First-principles data

When CaHfNP [No. 160] is calculated with PBE, the lattice parameter a is 3.511 Å, the lattice parameter c is 18.80 Å, the theoretical density is 6.540 g/cm3, the mean nearest-neighbour distance is 2.452 Å and the shortest interatomic distance is 2.297 Å.
When Ge<sub>2</sub>SSe [No. 8] is calculated with HSEsol (remark: doubtful: the step to a band edge, which was taken from another method's bands, may not hold here), the calculated energy band gap is 0.3 eV. Experimentally, Ge2SSe (alloy, Pnma) has a band gap of 1.28 eV (optical absorption).
We ran PET-MAD-S 1.6 (machine-learned potential) on TiPdSi2 [Pmn21] and found that its B<sub>0</sub> is 139 GPa.
We ran LAK on BaO<sub>3</sub>Re [No. 221] and found that its electronic DOS in a window of about ±0.4 eV centered on the Fermi energy is 0.593 states/eV per atom.
We ran r2SCAN on the (10-10) facet of MoNiP<sub>2</sub> [No. 194] (5.8 Å slab) and found that its electronic DOS in a window of about ±0.2 eV centered on the Fermi energy is 0.591 states/eV per atom.
We ran PBEsol on a neutral In monovacancy in GaInN<sub>4</sub>Y<sub>2</sub> [No. 166] (32 atoms per supercell) (remark: doubtful: the moment doesn't fit the electron count, so bands are partly filled on this k-mesh) and found that its calculated max. energy gap near E<sub>F</sub> is 1.747 eV and its calculated E<sub>LUMO</sub> − E<sub>HOMO</sub> is 0.000 eV.
When MgZnO2 [P3m1] is calculated with PBE, the lattice parameter a is 3.297 Å and the lattice parameter c is 20.87 Å.
When the (100) surface of TiNiSi2 [Pmmn] (3.8 Å film) is calculated with PBE (remark: doubtful: it includes the strain energy of another functional's geometry), the γ<sub>surf</sub> is 1.3 J/m2.
When a Ge substitutional on As (site 4 of 6) in As<sub>3</sub>GaIn<sub>2</sub> [No. 156] (16.7% Ge substitution) is calculated with PBEsol, the lattice parameter a is 4.191 Å, the lattice parameter c is 20.87 Å, the mean dopant-site bond length (CN = 4) is 2.515 Å and the change in cell volume per atom is 0.125 %.
When neutral interstitial Li in w-BN [No. 186] (36-atom simulation cell, +1.5% equibiaxial strain parallel to (0001)) is calculated with PBEsol, the maximum change in position of a host atom is 0.114 Å.
We ran PBEsol on a Ca substitutional on Sr in β-Si<sub>2</sub>Sr (1 out of 10) and found that its ΔE<sub>sub</sub> is 0.1 eV.
We ran LDA on the (001) facet of S [No. 65] (10.3 Å slab) and found that its work function is 5.4 eV. Experiment gives S (Fddd) a work function of 5.4 eV.